Computed values

- Zr7TiO4 (P3m1): SevenNet-l3i5 (machine-learned potential) (remark: doubtful: it relaxed to a cell whose proportions differ from the given one's by over 8%) compression modulus 174 GPa
- HfZrSSe3 (Cm), two-dimensional (2D) nanosheet, 2 layers: HSE06+D3 energy of cleavage 0.25 J m⁻²
- Ru2Co3Cu5 (P-6m2), Ag substituting for Cu (site 1 of 3), 20% Ag: r2SCAN meta-GGA average DOS within approximately ±0.4 eV of the Fermi level 0.673 states/eV per atom, spin polarization around the Fermi energy -8.44 %, total magnetic moment per cell 5.182 μ_B, largest single-site spin moment (m_max) 1.871 μ_B
- K2V2HF3Cl4 (Fmmm): N12 average DOS within approximately ±0.4 eV of the Fermi level 0.465 states/eV per atom, spin polarization around the Fermi energy 99.99 %, largest single-site spin moment (m_max) 1.817 μ_B
- Li2HOCl (P4mm), neutral H monovacancy, 40-atom cell, from the pure elements: vdW-DF2 (remark: doubtful: it includes the strain energy of another functional's geometry) formation enthalpy 2.34 eV
- AsNbO4 (P-1), two-dimensional (2D) nanosheet, 1 layer: r2SCAN+D3(BJ) energy of cleavage 0.26 J m⁻²
- DyAlO3 perovskite, (001) face, 10.3 Å film: SevenNet-0 (machine-learned potential) E_surf 1.44 J m⁻²
- NaScAs2O7 (C2), neutral As vacancy, 33-atom cell, from the pure elements: DFT-LDA (remark: doubtful: it includes the strain energy of another functional's geometry) formation enthalpy 8.31 eV
- PtAg3 (Pm-3m), Ag-site In, 1 in 24: DFT (PBEsol) substitution energy -1.27 eV
- tetragonal SrTiO3, O-site F (6-fold site), 1 in 24: HISS (remark: doubtful) calculated max. energy gap near E_F 3.863 eV, calculated energy gap between occupied and unoccupied states 0.000 eV, total magnetic moment per cell 0.500 μ_B, largest single-site spin moment (m_max) 0.055 μ_B [measured: SrTiO3 (perovskite, I4/mcm): band gap = 3.25 eV (single crystal, 8 K, time-gated photoluminescence)]
- TaFeTe2 (P3m1), sheet, 1 layer: DFT-LDA average DOS within approximately ±0.2 eV of the Fermi level 0.750 states/eV per atom, spin polarization around the Fermi energy -33.22 %, largest single-site spin moment (m_max) 0.375 μ_B
- In3Se (R-3m): DFT (PBEsol) average DOS within approximately ±0.4 eV of the Fermi level 0.398 states/eV per atom